First-principles data

formula	symmetry	system	functional	remark	result	experiment
CdO	Fm-3m, #225	Cd-site Cr, 6.25% Cr	hybrid DFT (HSE06)	doubtful: the moment doesn't fit the electron count, so bands are partly filled on this k-mesh	calculated largest spacing between adjacent energy levels near the Fermi level 0.414 eV; calculated HOMO-LUMO energy gap ΔE_HL 0.000 eV; net spin magnetic moment per cell 3.75 μ_B; maximum local spin moment 2.906 μ_B	undoped CdO (rocksalt, Fm-3m): band gap = 0.84 eV (300 K, indirect)
ordered AlSb₀.₄P₀.₂As₀.₄	Cm, #8	-	DFT (r2SCAN)	-	hole effective mass m_h* harmonically averaged over directions 0.354 m_0	-
NbReSi	P31m, #157	neutral Si vacancy (9-fold site), 27-atom cell	LAK	-	N(E) within ~0.4 eV of E_F 0.395 states/eV per atom	-
ordered Ge₀.₅Si₂.₅N₄	I-4, #82	neutral Si vacancy (site 2 of 2), 28-atom cell, from the pure elements	MACE-MPA-0+D3(BJ) (machine-learned potential)	-	defect formation enthalpy ΔH_f 10.99 eV	-
SnHf₂O₆	C222, #21	-	DFT (PBEsol)	-	atomic volume 24.1 Å^3/atom	-
trigonal Te	-	(0001) facet, 17.9 Å film	hybrid DFT (HSE06)	-	calculated energy band gap 0.00 eV	bulk Te (hexagonal, P3121): band gap = 0.34 eV
ordered Sn₀.₅Ge₁.₅SiN₄	Pm, #6	-	vdW-DF2	-	calculated largest spacing between adjacent energy levels near the Fermi level 2.356 eV; calculated HOMO-LUMO energy gap ΔE_HL 2.356 eV	-
ordered Ga₀.₂Al₀.₈P	I-4, #82	-	PET-OMat-S (machine-learned potential)	-	Voigt–Reuss–Hill shear modulus 48.02 GPa; VRH Young's modulus 120.2 GPa; elastic tensor component C11 134.8 GPa; elastic tensor component C12 48.13 GPa; elastic tensor component C13 58.35 GPa; elastic tensor component C33 124.8 GPa	-
WMo3SeSTe6	Pm	-	PET-MAD-S 1.6 (machine-learned potential)	doubtful: it includes the strain energy of another functional's geometry	energy of mixing ΔE_mix (reference states: WMo₃Se₂Te₆ and WMo₃S₂Te₆, both in space group Pm) -0.541 meV atom⁻¹	-
TiTaC2	P4/mmm	(110) surface, 4.4 Å film	DFT (r2SCAN)	-	surface energy γ 1.92 J/m²	-
Na₃Ag₂F₅	Immm, #71	(010) facet, 4.9 Å film	HSE06@PBE	-	IP 6.77 eV	-
LiF	Fm-3m	(001) surface, 16.0 Å film	PET-OMAD-S+D3(BJ) (machine-learned potential)	-	surface energy γ 0.72 J/m²	LiF (Fm-3m): surface energy = 0.34 J/m² (single crystal, solid-vapour)
Hf₃SSe₅	Cm, #8	freestanding sheet, 3 layers	r²SCAN+D3(BJ)	doubtful	electron affinity (EA) 4.98 eV	-
galena (PbS)	-	neutral S vacancy, 32-atom cell	DFT (PBE)	-	mean outward relaxation of the nearest neighbours around the defect -0.054 Å; largest displacement of a host atom 0.054 Å	-
CsRbGeF₆	F-43m, #216	-	DFT (PBE)	-	E_f -2.76 eV per atom	-
ZrNb₃B₈	P6/mmm, #191	neutral B vacancy (site 1 of 2), 24-atom cell	DFT (PBE)	-	N(E) within ~0.4 eV of E_F 0.243 states/eV per atom	-
CuSe2	Pa-3	(001) surface, 6.0 Å film	DFT (LDA)	-	mean nearest-neighbour distance 2.399 Å; geometric slab thickness excluding atomic radii 4.377 Å; smallest interatomic separation 2.391 Å	-
Mg₂TiGeO₆	R3, #146	neutral Ge-on-Mg antisite defect (site 1 of 2), 40-atom cell, from the pure elements	MACE-MPA-0 (machine-learned potential)	-	defect formation enthalpy ΔH_f 4.00 eV	-
ZnSnO₃	C2/m, #12	(100) facet, 6.3 Å film	HSE06@PBE	-	calculated minimum vertical band gap 2.244 eV	bulk ZnSnO3 (R-3): optical gap = 3.7 eV (at an unstated temperature, by optical absorption)
Mg3ZnO4	P3m1	In substituting for Zn, 1 in 4	HSEsol	-	calculated largest spacing between adjacent energy levels near the Fermi level 2.923 eV; calculated HOMO-LUMO energy gap ΔE_HL 0.000 eV	-
ordered Ge₀.₅Si₀.₅O₂	C222₁, #20	Si-site Ag, 1 in 4	hybrid DFT (HSE06)	-	calculated HOMO-LUMO energy gap ΔE_HL 0.711 eV; net spin magnetic moment per cell 1 μ_B; maximum local spin moment 0.314 μ_B	-
ordered In₀.₅Al₀.₅Sb	R3m, #160	(11-20) facet, 9.1 Å film	revTPSS	doubtful: it includes the strain energy of another functional's geometry	surface energy γ 0.43 J/m²	-
Li2O	Fm-3m	(111) surface, 7.9 Å film	DFT (LDA)	doubtful: it includes the strain energy of another functional's geometry	surface energy γ 0.84 J/m²	-
W₂Mo₅	C2/m, #12	-	EAM (force field)	-	atomic volume 15.8 Å^3/atom	-